Simulation summary

We ran PET-OMat-S (machine-learned potential) on WO2 (space group Fm-3m) and found that its volume is 10.7 Å³/atom. Experimentally, WO2 (P21/c) has a volume of 11.09 Å³/atom (diffraction).